First-principles data

DFT-HSE06 predicts that orthorhombic indium vanadate (remark: without LO-TO splitting) has a maximum zone-center phonon frequency (no LO-TO splitting) of 978 1/cm. In experiments on InVO4 (Cmcm), the highest zone-centre phonon is 918 cm⁻¹ (Raman). vdW-DF-cx predicts that CoI3 (R-3) (at 4.5 GPa) (remark: without LO-TO splitting) has a maximum zone-center phonon frequency (no LO-TO splitting) of 252 1/cm.